SrZrO2Te in P4mm | r2SCAN (remark: doubtful) | hole effective mass (harmonic mean over directions) 0.801 mₑ
HfW2NbSi4 in Pmm2 | HSE06 | D(E) averaged from about 0.2 eV below to about 0.2 eV above EF 0.380 states/eV per atom
SnF3 in Fm-3m | DD-RSH-CAM | theoretical minimum vertical band gap 6.954 eV
PbGe3O8 in R-3 | PBEsol | bulk modulus K 201 GPa
AgGa5Te8 in P-42m | r2SCAN (remark: doubtful) | conduction-band effective mass 0.14 mₑ
TiSiC2 in P3m1, at 6 GPa | r2SCAN | V/N 11.3 Å³ per atom
BTe in R-3m | r²SCAN+D3(BJ) | V/N 20.7 Å³ per atom
Y6Cu2AlIn3 in I4mm | HSE06 | D(E) averaged from about 0.4 eV below to about 0.4 eV above EF 0.481 states/eV per atom
Sr6Bi3IBr2 in C2/m, +4.5% (001) biaxial strain | HSE06 | V/N 41.0 Å³ per atom
AlB2-type CaSi2, at p = 10 GPa | LDA | V/N 17.1 Å³ per atom [experimental value: CaSi2 (P-3m1) at ambient pressure: volume 22.25 Å³/atom (diffraction)]
Mg2HfZrCu4 in P4/mmm | PBEsol | intrinsic resistivity at 300 K 16.2 micro-ohm cm
CuAu-ordered CuAlSe2 | sX-LDA | theoretical minimum vertical band gap 1.884 eV [experimental value: CuAlSe2 (I-42d): band gap 2.61 eV (diffuse reflectance)]
Rb2KInBr4 in P2/m | PBEsol | frequency of the lowest Γ-point optical mode (negative values denote imaginary frequencies) 28.55 cm^-1 | mean electronic dielectric constant ε∞ 3.196 | zero-frequency electronic refractive index (directional average) 1.788
AlInO2 in I4mm, +2% uniaxial strain along [110] | HSE06 | theoretical band gap 3.24 eV
VS2IBr in P-1 | HSE06+D3 | frequency of the lowest Γ-point optical mode (negative values denote imaginary frequencies) 64.05 cm^-1
Be2SSe in I-42d, uniaxial ε_[100] = +1.6%, ε⊥ = 0 | RS-DDH | theoretical band gap 3.91 eV
In4Al2P3Sb3 in P3m1 | r2SCAN | V/N 28.4 Å³ per atom
MoReS3Te in P3m1 | LDA | D(E) averaged from about 0.2 eV below to about 0.2 eV above EF 0.395 states/eV per atom
InZnRhO4 in Imma | HSEsol | hole effective mass (harmonic mean over directions) 1.953 mₑ | modulus of rigidity (Hill average) 65.44 GPa | aggregate Young's modulus Y (VRH) 175.9 GPa | maximum zone-centre vibrational frequency of the computational cell 652.7 cm^-1 | Hill-averaged Poisson ratio 0.344 | isotropic aggregate VP 6.191 km/s
L12 PtNi3, +1.5% (001) biaxial strain, out-of-plane dimension fixed | PET-OMat-S (machine-learned potential) (remark: without LO-TO splitting) | highest optical phonon frequency at Γ 238 cm^-1
MgSc2In in P4/mmm | HSE06 | D(E) averaged from about 0.2 eV below to about 0.2 eV above EF 0.465 states/eV per atom
K2PbHfTe4 in P2/m, at p = 1.5 GPa | HSE06 | theoretical minimum vertical band gap 0.906 eV
CsLi2ScBr6 in R-3 | LDA | V/N 31.1 Å³ per atom
As2S2Se in R3m | r²SCAN+D3(BJ) | theoretical minimum vertical band gap 0.879 eV